DFT results

| compound | space group | system | experiment | method | result |
|---|---|---|---|---|---|
| theta-Al2O3 | C2/m | (100) surface, 17.2 Å film | bulk Al2O3 (α, R-3c): band gap = 8.8 eV (direct) | WC | computed smallest direct gap 4.449 eV |
| cubic BaZrO3 | - | neutral barium interstitial, periodic cell with 40 atoms | - | PBEsol | largest shift of a host atom 0.640 Å |
| FeCoNi | P3m1 | - | Fe0.333Co0.333Ni0.333 (alloy, Fm-3m): saturation moment per atom = 1.702 μB (5 K, SQUID magnetometry) | r2SCAN+rVV10 | magnetic moment 1.79 μB/atom |
| TiNbO4 | I-4m2 | - | - | PBE | lattice constant a 3.928 Å; lattice constant c 9.778 Å; density 4.508 g/cm³; mean distance to the nearest neighbour 2.007 Å; shortest distance between two atoms 2.006 Å |